Computed values

PET-OMat-S (machine-learned potential) run on anosovite-type tantalum(V) nitride, -1.6% biaxial strain parallel to (001) finished: mean atomic volume = 12.8 Å^3/atom; vs measured: unstrained Ta3N5 (Cmcm): volume = 12.82 Å³/atom (diffraction)